Simulation summary

[r²SCAN] LaVNiP₂ in I4̄m2, #119, (1 0 0) face, film thickness 3.8 Å: largest local magnetic moment (spin contribution) = 1.921 Bohr magnetons
[r²SCAN] thortveitite-type Sc₂Si₂O₇, rhenium substitutional on scandium, 1 out of 8 (remark: doubtful: two programs disagree under PBEsol): largest local magnetic moment (spin contribution) = 1.262 Bohr magnetons
[r2SCAN+rVV10] Ca₂MnO₄ in Cmce, #64 (remark: not the ground state): largest local magnetic moment (spin contribution) = 2.742 Bohr magnetons; vs measured: Ca2MnO4 (K2NiF4 type): ordered moment 2 μB (for Mn, neutron diffraction)
[PBEsol] Cs₂RbMnO₄ in Imm2, #44, (1 0 0) face, film thickness 15.7 Å: largest local magnetic moment (spin contribution) = 1.447 Bohr magnetons
[r²SCAN] Mg₂NiO₃ in P3̄m1, #164, (112̄0) face, film thickness 4.5 Å: largest local magnetic moment (spin contribution) = 1.255 Bohr magnetons
[PBEsol] CuHgF₅ in P1̄, #2, cadmium substitutional on mercury, 1 out of 4: largest local magnetic moment (spin contribution) = 0.904 Bohr magnetons
[N12-SX] GeBrAt in P3m1, #156, neutral vacancy on the astatine sublattice, 27-atom supercell: largest local magnetic moment (spin contribution) = 0.101 Bohr magnetons
[HSE06] delafossite CuGaO2 in R-3m, Nb substituting for Ga, 25% Nb (remark: doubtful: differences from other cells or methods may come from unequal k-meshes, smearings or other settings): largest local magnetic moment (spin contribution) = 0.997 Bohr magnetons
[r2SCAN+D3(BJ)] Ba₂OsInO₆ in Fm3̄m, #225 (remark: not the ground state): largest local magnetic moment (spin contribution) = 1.595 Bohr magnetons
[HISS] CsCl-type NpTe: largest local magnetic moment (spin contribution) = 4.086 Bohr magnetons
[N12-SX] NiTaO₄ in I4₁md, #109, (1 1 0) face, film thickness 9.3 Å: largest local magnetic moment (spin contribution) = 0.929 Bohr magnetons
[PBEsol+SOC] MgCe6Sn in P4/mmm: largest local magnetic moment (spin contribution) = 0.684 Bohr magnetons, maximum on-site orbital magnetic moment (absolute value) = 0.290 Bohr magnetons
[r²SCAN] Cs₂ReFBr₅ in I4mm, #107 (remark: not the ground state): largest local magnetic moment (spin contribution) = 1.618 Bohr magnetons
[HSE06] Rb₂VCl₃F in Immm, #71, (1 0 0) face, film thickness 4.2 Å (remark: not the ground state): largest local magnetic moment (spin contribution) = 2.299 Bohr magnetons
[HSE06] NiV₂O₆ in Amm2, #38: largest local magnetic moment (spin contribution) = 1.736 Bohr magnetons
[PBEsol] Cs₂RuF₂Br₄ in I4/mmm, #139: largest local magnetic moment (spin contribution) = 1.509 Bohr magnetons
[HSE06] MnGa2O4 in C2/m, (010) surface, 7.5 Å film (remark: not the ground state): largest local magnetic moment (spin contribution) = 4.414 Bohr magnetons
[HSEsol] Cs₂PuO₂Cl₄ in C2/m, #12: largest local magnetic moment (spin contribution) = 1.671 Bohr magnetons
[HISS] CsScMnBr₆ in P312, #149, (112̄0) face, film thickness 10.2 Å: largest local magnetic moment (spin contribution) = 4.693 Bohr magnetons
[optB86b-vdW+U] cubic Mn₂O₃: largest local magnetic moment (spin contribution) = 4.038 Bohr magnetons; vs measured: Mn2O3 (Pbca): ordered moment 3.5 μB (for Mn, 2 K, neutron powder diffraction)
[r²SCAN] Ca₂CuF₈ in C2/m, #12, (1 0 0) face, film thickness 4.4 Å: largest local magnetic moment (spin contribution) = 0.590 Bohr magnetons
[HSE06] orthorhombic perovskite TbCoO₃: largest local magnetic moment (spin contribution) = 5.886 Bohr magnetons
[LDA] LiGaMn₂O₆ in R3, #146: largest local magnetic moment (spin contribution) = 2.380 Bohr magnetons
[PBEsol] BaFe₂P₂O₈ in R3̄, #148: largest local magnetic moment (spin contribution) = 3.392 Bohr magnetons; vs measured: ordered moment 5 μB (for Fe, powder neutron diffraction)
[HSE06+D3(BJ)] Hf₂VS₄Se₂ in C2/m, #12: largest local magnetic moment (spin contribution) = 1.129 Bohr magnetons
[HSE12] Sr₂NiO₃Cl, film with its surfaces parallel to the (100) planes, ca. 8 Å thick, outermost nickel exchanged for vanadium: largest local magnetic moment (spin contribution) = 1.691 Bohr magnetons
[LDA] Ba3IrO6 in C2/m: largest local magnetic moment (spin contribution) = 1.030 Bohr magnetons
[LDA] Na₂MnSnSe₄ in I4̄, #82: largest local magnetic moment (spin contribution) = 4.284 Bohr magnetons
[HSE06] Gd2Te3 in Pnma: largest local magnetic moment (spin contribution) = 7.086 Bohr magnetons
[OFR2] LiH₂AsOF₆ in Imma, #74, neutral vacancy on the lithium sublattice, 44-atom supercell (remark: doubtful: differences from other cells or methods may come from unequal k-meshes, smearings or other settings): largest local magnetic moment (spin contribution) = 0.335 Bohr magnetons
[HSE06] high-pressure clinoenstatite (MgSiO₃) in C2/c, #15, niobium substitutional on silicon, 1 out of 8 (remark: doubtful: two programs disagree under PBEsol): largest local magnetic moment (spin contribution) = 0.461 Bohr magnetons
[LDA] NbMoS₃Se in Cm, #8, atomically thin sheet, 1 ML: largest local magnetic moment (spin contribution) = 0.001 Bohr magnetons